{"compound": "orthorhombic As₂BIn₃P₂", "space_group": "Amm2", "method": "mTASK", "remark": "doubtful: the gap is so narrow that the bands may be inverted", "electron effective mass [m_e]": 0.07}
{"compound": "orthorhombic Cd₃PbSeTe₃", "space_group": "Pmm2", "method": "HSE06", "calculated band gap [eV]": 1.70}
{"compound": "rhombohedral MoO₆Ta₃", "space_group": "R3", "system": "same cell size and shape as V₃MoO₆", "method": "r2SCAN", "density of states within about 0.2 eV of the Fermi level [states/eV per atom]": 0.512}
{"compound": "Sn4SeTe3", "space_group": "P4/mmm", "system": "on the lattice of Pb4SeTe3", "method": "N12-SX", "calculated band gap [eV]": 0.15}
{"compound": "cubic AlN", "space_group": "F4̄3m", "system": "sheared by +2.25% between the [110] and [001] axes", "experiment": "unstrained AlN (zincblende, F-43m): band gap = 5.34 eV", "method": "HSE06", "calculated band gap [eV]": 4.53}
{"compound": "wolframite-type NiO₄W", "system": "(100) plane strained biaxially by +3%", "experiment": "unstrained NiO4W (monoclinic wolframite, P2/c): highest zone-centre phonon = 892 cm⁻¹ (single crystal, 300 K, polarized Raman scattering)", "method": "PBEsol", "remark": "not the ground state; without LO-TO splitting", "highest zone-center phonon [cm-1]": 817}
{"compound": "monoclinic Al₂S₂Te", "space_group": "C2/m", "method": "r2SCAN", "remark": "doubtful: it includes the strain energy of another functional's geometry", "formation energy [eV/atom]": -0.93}
{"compound": "rhombohedral Co₃GaMg₂", "space_group": "R3̄m", "system": "(0001) plane strained biaxially by +1%", "method": "PBEsol+DMFT", "largest lasting moment of a d shell in the paramagnet [μB]": 0.737, "largest instantaneous moment of a d shell [μB]": 1.514, "mass enhancement of the quasiparticles": 2.448}
{"compound": "CdCuOS", "space_group": "P4/nmm", "system": "+1.5% biaxial strain in the (100) plane", "method": "TM", "density of states within about 0.2 eV of the Fermi level [states/eV per atom]": 0.250}
{"compound": "K2PtS2", "space_group": "Immm", "experiment": "volume = 23.82 Å³/atom (diffraction)", "method": "PBEsol", "volume [Å³/atom]": 23.6}
{"compound": "AlB2-type B₂Zr", "method": "rev-vdW-DF2", "density of states within about 0.2 eV of the Fermi level [states/eV per atom]": 0.102}
{"compound": "MgZn3Se4", "space_group": "Pm", "system": "on the lattice of MgZn3S4", "method": "PBEsol", "calculated smallest direct gap [eV]": 2.064}